According to evGW@r2SCAN, NaScIn₂Cl₆ (R3, no. 146) has a calculated smallest direct gap of 6.512 eV.
At the r2SCAN level, LiScPb₂O₆ (R3, no. 146) ([112̄0] axis strained uniaxially by +0.8%) (remark: without LO-TO splitting) shows a highest zone-center phonon of 587 cm-1.
According to vdW-DF3-opt1, Zn2YSnN (P4/mmm) (remark: doubtful: it includes the strain energy of another functional's geometry) has a formation energy of -0.40 eV/atom.
According to r2SCAN, CdAl2S4 (I4/m) has a formation energy of -1.10 eV/atom.
At the HSE06 level, Na₃BiS₄ (I4̄2m, no. 121) shows an elastic constant C33 of 25.14 GPa, an elastic constant C44 of 9.85 GPa, a Poisson's ratio (Hill average) of 0.369, a longitudinal speed of sound in a polycrystal of 3.321 km/s, a transverse speed of sound in a polycrystal of 1.513 km/s and an elastic Debye temperature of 163.5 K.
According to LDA, trilayer nickelate La₄Ni₃O₈ has a density of states within about 0.4 eV of the Fermi level of 0.483 states/eV per atom and a largest spin moment on one atom of 0.032 μB.
According to N12, SrCaAuP (F-43m) has a formation energy of -0.72 eV/atom.
According to PBEsol, Ti₆Sn₂O (P3̄m1, no. 164) has a lowest optical phonon at the zone centre (negative if imaginary) of 99.08 cm⁻¹.
According to PBEsol, RbCdTlCl₆ (P312, no. 149) (at the lattice parameters of CsCdTlCl₆) has a calculated band gap of 2.41 eV.
At the PBEsol+DMFT level, TiIrCoAl (F4̄3m, no. 216) shows a largest lasting moment of a d shell in the paramagnet of 0.709 μB, a largest instantaneous moment of a d shell of 1.544 μB and a mass enhancement of the quasiparticles of 2.210.
According to vdW-DF-C09, ordered Hf₀.₅Zr₀.₅O₂ (I4̄m2, no. 119) (under biaxial strain of +1.5% in the (001) plane) has a calculated band gap of 3.72 eV.
At the HSE06 level, KZn₂BO₃Cl₂ (R32, no. 155) (remark: without LO-TO splitting) shows a highest zone-center phonon of 1285 cm-1.
At the TM level, Mg₂Si (P6̄2m, no. 189) shows a formation energy of -0.13 eV/atom. In experiments on Mg2Si (Fm-3m), the formation enthalpy is -67 kJ/mol, or -0.23 eV/atom.
At the r2SCAN level, CdSnF₆ (Fm3̄m, no. 225) (under 16 GPa) shows a static dielectric constant of 7.8.
According to r2SCAN+SOC, Zn3Te2Se (Immm) has a volume of 22.0 Å³/atom.
According to PBEsol, Sn₂HgO₂Cl₂ (C2/m, no. 12) has a bulk modulus of 24 GPa.
At the PET-OMAD-S (machine-learned potential) level, Sc2SiGe (Amm2) (+3.38% shear strain between [010] and [001]) (remark: without LO-TO splitting) shows a highest zone-center phonon of 340 cm-1.
According to OFR2, Ru₂Ir (P6₃/mmc, no. 194) has a volume of 13.6 Å³/atom.
At the r2SCAN level, ZrAgGe₂ (P4/nmm, no. 129) shows a formation energy of -0.39 eV/atom.
According to BEEF-vdW, TiNiCoAl (F4̄3m, no. 216) (under 8 GPa) has a lowest optical phonon at the zone centre (negative if imaginary) of 176.2 cm⁻¹.
According to TASK, AgTaCl₆ (R3̄, no. 148) (under 1 GPa) has a calculated smallest direct gap of 2.693 eV.
At the OFR2 level, HfFe₅ (F4̄3m, no. 216) ([110] axis strained uniaxially by +2.4%) shows a magnetic moment of 1.86 μB/atom.
According to PBEsol, ordered Pb₂AsCl₀.₅Br₀.₅ (P2/m, no. 10) has a bulk modulus of 43 GPa.
According to r2SCAN, Cu₂GeTe₃ (Imm2, no. 44) (remark: without LO-TO splitting) has a highest zone-center phonon of 220 cm-1.
According to PBEsol, IrGa₂ (P6̄2m, no. 189) has a lowest optical phonon at the zone centre (negative if imaginary) of 94.40 cm⁻¹, a resistivity from phonons at 300 K (in the basal plane) of 17.87 μΩ cm, a resistivity from phonons at 300 K (along c) of 39.32 μΩ cm, an electron-phonon coupling constant λ of 0.378 and an electrons' mean free path at 300 K of 8.999 nm.
According to HSE06+D3(BJ), ordered GeS₁.₅Te₀.₅ (Pm, no. 6) (at the lattice parameters of Hf₂S₃Te) has a calculated band gap of 0.00 eV.
At the HSE06 level, Pb₄SnTe₅ (R3̄m, no. 166) shows a density of 7.719 g/cm³, a mean distance to the nearest neighbour of 3.235 Å, a lattice constant a of 4.585 Å, a lattice constant c of 56.20 Å and a mean distance from the Te site to its 6 nearest neighbours of 3.243 Å.
According to MACE-MPA-0 (machine-learned potential), ordered Sr₀.₅Ca₀.₅N₂ (C2, no. 5) ([010] axis strained uniaxially by +2%) has a lowest optical phonon at the zone centre (negative if imaginary) of 59.18 cm⁻¹.
According to MS-PBEl, PtRh₂Cu (Cmmm, no. 65) has a density of states within about 0.2 eV of the Fermi level of 1.471 states/eV per atom and a mean Fermi velocity of 3.120 10⁵ m/s.
According to r2SCAN, Y₃GaSe₂ (Immm, no. 71) (under biaxial strain of -1% in the (001) plane) (remark: without LO-TO splitting) has a highest zone-center phonon of 208 cm-1.
According to PBEsol, Ca₂La₂Ir (P4/mmm, no. 123) has a resistivity at 300 K of 50.2 μΩ cm.
At the PBEsol level, ordered Ge₀.₁₂₅Si₀.₈₇₅ (Cm, no. 8) (under biaxial strain of -2.4% in the (001) plane) shows an energy relative to the unstrained cell of 14.01 meV/atom and a mean in-plane stress, positive in tension of -4.672 GPa.